Simulation summary

1. AuAg2CuIn12 (Pmm2), at 1 GPa: PBEsol DOS within ~0.4 eV of EF 0.344 states/eV per atom
2. monoclinic SnSiO4 (P2_1, monoclinic): PBEsol (remark: doubtful) orientationally averaged effective hole mass (harmonic average) 5.378 m0
3. rhombohedral Ca6Mn5O15 (R32, rhombohedral): PBE+U net magnetization 0.04 μB/atom
4. rhombohedral BaAl2ZrO6 (R32, rhombohedral): PBE (remark: doubtful: it includes the strain energy of another functional's geometry) formation enthalpy -2.94 eV atom⁻¹
5. hcp cobalt: WC net magnetization 1.62 μB/atom [experiment: saturation moment per atom 1.72 μB (from saturation magnetisation)]
6. monoclinic GeSi2N4 (Pm, monoclinic), -1.5% biaxial strain in the (100) plane: PBE E(ε) − E(0) 6.573 meV/atom, ⟨σ∥⟩ (tension positive) -6.272 GPa
7. Sb2STe2 (R3m): PBE+D3(BJ) a-axis length 4.144 Å, c 28.68 Å, crystal density 6.199 g/cm³, mean nearest-neighbour distance 2.899 Å, shortest Sb–X distance (X in the first shell) 2.731 Å, longest Sb–neighbour distance in the first coordination sphere 3.186 Å
8. tetragonal Mg2YCAs (P4mm, tetragonal): r2SCAN cell volume per atom 18.7 A^3/atom
9. platinum disulfide (PtS2), 2D sheet: optB88-vdW calculated minimum direct band gap 1.893 eV
10. tetragonal Ag2MnSnS4 (I-42m, tetragonal), -2% biaxial strain in the (001) plane: PBEsol largest atomic spin magnetic moment 4.061 μ_B, E(ε) − E(0) 2.930 meV/atom, ⟨σ∥⟩ (tension positive) -1.010 GPa
11. B-Nb2O5 (C2/c), -0.8% uniaxial strain along [010]: PBEsol a-axis length 12.81 Å, cell parameter along the b axis 4.847 Å, c 5.567 Å, crystal density 5.273 g/cm³, mean nearest-neighbour distance 1.860 Å, shortest O–X distance (X in the first shell) 1.805 Å [experiment: Nb2O5 (C2/c): a = 12.73 Å (crystal structure determination, on the paper's own axes); unstrained Nb2O5 (B, C2/c): density 5.29 g/cm³ (X-ray)]
12. In3P2Sb (I-4m2), on the lattice of In3As2Sb: MACE-MPA-0 (machine-learned potential) (remark: without LO-TO splitting) highest Γ-point phonon frequency 273 cm^-1 [experiment: In3P2Sb (alloy, F-43m): highest zone-centre phonon 295 cm⁻¹ (film, room-temperature Raman scattering)]
13. germanium disulfide-II, -1.5% biaxial strain in the (110) plane: PBEsol orientationally averaged effective hole mass (harmonic average) 0.569 m0, E(ε) − E(0) 1.736 meV/atom, ⟨σ∥⟩ (tension positive) -0.646 GPa
14. orthorhombic HfTi3O8 (Cmmm, orthorhombic), +1% biaxial strain in the (001) plane, other dimensions held: PBEsol minimum optical phonon frequency ω_min at the Γ point (imaginary modes negative) -114.4 cm^-1, orientationally averaged electronic relative permittivity εr,∞ 7.014, n∞ (orientational average) 2.648
15. rock-salt tin monoselenide (Fm-3m, cubic): LDA polycrystalline longitudinal elastic wave velocity vl 4.103 km/s, aggregate shear-wave velocity VS 2.336 km/s, Debye temperature from elastic constants 259.9 K [experiment: SnSe (Pnma): transverse speed of sound 1250 m/s (ultrasonic pulse echo), Debye temperature 189 K (polycrystal, calorimetric, T^3 term of the low-temperature heat capacity); SnSe (α, Pnma): longitudinal speed of sound 2717 m/s]
16. tetragonal Fe9PtPd2 (P4/mmm, tetragonal), -0.5% biaxial strain in the (001) plane: MACE-MPA-0 (machine-learned potential) cell volume per atom 13.0 A^3/atom
17. rhombohedral In2GaAlO6 (R3, rhombohedral), -0.75% uniaxial strain along [1-100]: HSE06@PBE calculated minimum direct band gap 3.802 eV
18. tetragonal Rb3CrBr6 (I4/mmm, tetragonal), at 8 GPa: AM05 cell volume per atom 30.6 A^3/atom
19. monoclinic B6N3AsP2 (Cm, monoclinic): PBEsol a-axis length 15.20 Å, cell parameter along the b axis 2.892 Å, c 4.823 Å, crystal density 3.819 g/cm³, mean nearest-neighbour distance 1.681 Å, β (conventional cell) 90.14 deg
20. orthorhombic V3NbC3Si (Immm, orthorhombic): PBE cell volume per atom 11.2 A^3/atom
21. rhombohedral Cs2NaCr3F12 (R-3m, rhombohedral): PBE+U a-axis length 7.486 Å, c 18.88 Å
22. cubic titanium (Ti) (Im-3m, cubic): r2SCAN DOS within ~0.2 eV of EF 2.224 states/eV per atom, average electron speed at the Fermi level 3.008 10⁵ m/s
23. tetragonal La2MoSbS2 (P-4m2, tetragonal): MACE-MPA-0 (machine-learned potential) minimum optical phonon frequency ω_min at the Γ point (imaginary modes negative) 31.02 cm^-1
24. tetragonal Mn3Al (I4/mmm, tetragonal): r2SCAN net magnetization 0.44 μB/atom
25. L12 Pd3Fe: PBEsol DOS within ~0.2 eV of EF 0.923 states/eV per atom, average electron speed at the Fermi level 2.734 10⁵ m/s, spin polarization ratio near the Fermi energy -50.61 %, Voigt–Reuss–Hill shear modulus 78.50 GPa, aggregate Young's modulus Y (VRH) 208.3 GPa, C11 263.4 GPa [experiment: C11 206 GPa (L12 ordered (Cu3Au type), 80 K)]
26. MgGeO3 (I4/mcm), at 2.5 GPa: LDA calculated band gap 2.12 eV [experiment: MgGeO3 (Pbca) at ambient pressure: optical gap 5.68 eV (polycrystal, 295 K, diffuse reflectance)]
27. Ta2WZrSi4 (Pmm2): PBEsol DOS within ~0.2 eV of EF 0.418 states/eV per atom
28. Al4Ga2PNAs4 (C222): PBE orientationally averaged effective hole mass (harmonic average) 0.147 m0
29. monoclinic Ge3SiO8 (P2/m, monoclinic), -1% biaxial strain in the (100) plane: revTPSS orientationally averaged effective hole mass (harmonic average) 1.317 m0, E(ε) − E(0) 2.508 meV/atom, ⟨σ∥⟩ (tension positive) -4.095 GPa
30. hexagonal Nb2CrCo3 (P6_3/mmc, hexagonal): PET-OMat-S (machine-learned potential) cell volume per atom 12.9 A^3/atom
31. trigonal ZrTiS4 (P-3m1, trigonal), +2.4% biaxial strain in the (0001) plane, other dimensions held: LDA E(ε) − E(0) 11.96 meV/atom, ⟨σ∥⟩ (tension positive) 4.052 GPa
32. PbZnS2 (R-3m), at 4 GPa: PBE cell volume per atom 20.3 A^3/atom